Calculated properties

Task: estimate the r2SCAN result for CuNbO3 (C2/m) (+3% biaxial strain in the (100) plane).
Answer: strain-induced change in total energy 7.086 meV atom⁻¹ and average in-plane stress (σ_xx + σ_yy)/2 (tensile > 0) 2.766 GPa

Task: estimate the LDA result for MgZn4S5 (I-4).
Answer: mean atomic volume 19.4 Å3/atom

Q: What does PBEsol+DMFT give for YFe2GeSi (I4mm)?
A: The maximum PM-phase persistent d-shell moment is 0.443 μB, the largest instantaneous d-shell magnetic moment is 1.754 μB and the quasiparticle mass enhancement 1/Z is 1.507.

Q: What does HSE06 give for SrCaAuSb (No. 216)?
A: The theoretical band gap is 0.70 eV.

Task: estimate the PET-OMat-S (machine-learned potential) result for In2Ga2As3Sb (P3m1) (-1% biaxial strain in the (0001) plane) (remark: without LO-TO splitting).
Answer: ω_max(Γ) 235 cm-1

Task: estimate the r2SCAN result for LaScOTe2 (No. 129).
Answer: G_Hill 27.55 GPa, isotropic Young's modulus in the Voigt–Reuss–Hill (VRH) scheme 71.54 GPa, maximum phonon frequency at Γ (simulation cell) 498.0 cm-1, VRH Poisson's ratio 0.298, v_L (polycrystal) 4.085 km/s and transverse elastic wave velocity in the polycrystal 2.191 km/s

As measured, Al2O3 (R-3c) has a volume of 8.47 Å³/atom (diffraction).
Q: What does AM05 give for aluminum(III) oxide (Al2O3) (No. 194)?
A: The mean atomic volume is 9.2 Å3/atom.

Q: What does evGW0@PBEsol give for Na2LiBrI2 (Cmcm)?
A: The theoretical band gap is 5.84 eV.

Q: What does PBEsol+DMFT give for B19 MoIr?
A: The maximum PM-phase persistent d-shell moment is 0.061 μB, the largest instantaneous d-shell magnetic moment is 1.758 μB and the quasiparticle mass enhancement 1/Z is 1.071.

Measurements on GaS (P63/mmc) find a volume of 21.57 Å³/atom (diffraction).
Task: estimate the rev-vdW-DF2 result for beta-GaS (P63/mmc).
Answer: mean atomic volume 21.6 Å3/atom

Task: estimate the r2SCAN+D4 result for ordered SrAgP0.5As0.5 (No. 187) (at 3 gigapascals).
Answer: theoretical band gap 0.49 eV

Task: estimate the r2SCAN result for AgCd2GaSe3S (No. 8).
Answer: mean atomic volume 25.9 Å3/atom